Computed values

Within DFT (PBE), tantalum niobium arsenide (TaNbAs) (#62) is found to have a calculated band gap E$_{g}$ of 0.00 eV. C40 VSi2 (P6422) was studied in DFT (PBE), where its calculated band gap E$_{g}$ equals 0.00 eV. In experiments on VSi2 (P6422), the band gap is 0 eV (a metal, no gap). Within r2SCAN meta-GGA, sodium yttrium double carbonate (#26) is found to have a calculated band gap E$_{g}$ of 5.37 eV. La$_{2}$NaPS$_{2}$ (#164) was studied in r2SCAN meta-GGA, where its calculated band gap E$_{g}$ equals 1.42 eV. Within r2SCAN meta-GGA, Ru(SeO3)2 (P-1) is found to have a calculated band gap E$_{g}$ of 0.06 eV. Within HSE06 hybrid DFT, PdCl3 (P3112) is found to have a calculated band gap E$_{g}$ of 1.42 eV. Within HSE06 hybrid DFT, TiSbI3Cl4 (P-3) is found to have a calculated band gap E$_{g}$ of 2.34 eV. Within r2SCAN meta-GGA, lanthanum scandium molybdenum oxide (La$_{2}$ScMoO$_{6}$) (#148) is found to have a calculated band gap E$_{g}$ of 1.48 eV. Within HSE06 hybrid DFT, copper tin bromide (Cu$_{2}$SnBr$_{6}$) (#148) is found to have a calculated band gap E$_{g}$ of 1.41 eV. sodium europium gallium sulfide (NaEuGaS$_{3}$) (#12) was studied in r2SCAN meta-GGA, where its calculated band gap E$_{g}$ equals 0.30 eV. Within HSE06 hybrid DFT, Br$_{2}$OS (#14) is found to have a calculated band gap E$_{g}$ of 3.62 eV. Within HSE06 hybrid DFT, Sb2Te3 (Pnma) is found to have a calculated band gap E$_{g}$ of 0.00 eV. In the lab, Sb2Te3 (phase not stated) shows a band gap of 0.3 eV (thermal gap, slowly crystallized samples; zero gap also reported). Within r2SCAN+U, cadmium manganese oxide (CdMn$_{2}$O$_{3}$) (#71) is found to have a calculated band gap E$_{g}$ of 0.62 eV. Within DFT (PBE), L-FMg$_{2}$N is found to have a calculated band gap E$_{g}$ of 2.15 eV. Within PBE0, Ca2AgCdO4 (C2/m) is found to have a calculated band gap E$_{g}$ of 2.70 eV. Within DD-r2SCANH with spin-orbit coupling, lutetium copper selenide (LuCuSe$_{2}$) (#156) is found to have a calculated band gap E$_{g}$ of 2.00 eV. dilithium selenide (#62) was studied in HSE06 hybrid DFT, where its calculated band gap E$_{g}$ equals 4.09 eV. RbK2PdF5 (P4/mbm) was studied in r2SCAN meta-GGA, where its calculated band gap E$_{g}$ equals 2.79 eV. Within DD-r2SCANH, potassium metaaluminate (#122) is found to have a calculated band gap E$_{g}$ of 8.14 eV. Within HSE06 hybrid DFT, PaF5 (P4/n) is found to have a calculated band gap E$_{g}$ of 5.75 eV. As$_{2}$OSr$_{4}$ (#139) was studied in HSE06 hybrid DFT, where its calculated band gap E$_{g}$ equals 1.84 eV. Within DFT (PBE), cesium sodium telluride (Cs$_{3}$NaTe) (#221) is found to have a calculated band gap E$_{g}$ of 0.39 eV. Within r2SCAN meta-GGA, F$_{2}$KNO (#62) is found to have a calculated band gap E$_{g}$ of 3.77 eV. Within HSE06 hybrid DFT, BrLuS (#129) is found to have a calculated band gap E$_{g}$ of 0.91 eV. TiNbAl intermetallic (#194) was studied in r2SCAN meta-GGA, where its calculated band gap E$_{g}$ equals 0.00 eV. Within r2SCAN0, cubic CsSrCl3 (Pm-3m) is found to have a calculated band gap E$_{g}$ of 7.46 eV. Within r2SCAN meta-GGA, TaZnGa intermetallic (#91) is found to have a calculated band gap E$_{g}$ of 0.00 eV. Within HSE06 hybrid DFT, cubic perovskite CsF$_{3}$Yb (#221) is found to have a calculated band gap E$_{g}$ of 1.86 eV. CsVOF3 (P4bm) was studied in r2SCAN+rVV10, where its calculated band gap E$_{g}$ equals 2.13 eV. half-Heusler BiLiMg (#216) was studied in HSE06 hybrid DFT, where its calculated band gap E$_{g}$ equals 0.69 eV. In experiments on it, the band gap is 0.4 eV (antifluorite type). Within r2SCAN+rVV10, strontium copper iron oxide (Sr$_{4}$Cu$_{2}$Fe$_{2}$O$_{9}$) (#123) is found to have a calculated band gap E$_{g}$ of 0.24 eV. dilithium carbonate (#5) was studied in r2SCAN meta-GGA, where its calculated band gap E$_{g}$ equals 5.91 eV. In experiments on Li2CO3 (C2/c), the optical gap is 7.5 eV (roughly, between 7.1 and 7.6 eV by the onset's assumed shape, at 295 K, by reflection electron energy loss spectroscopy).